intermetallic PtIn<sub>2</sub> in Fm-3m | r2SCAN+SOC | volume: 21.8 Å³ per atom [lab value: volume = 21.37 Å³/atom (diffraction)]
intermetallic Hf<sub>2</sub>FeIr in Fm-3m | LAK | volume: 17.2 Å³ per atom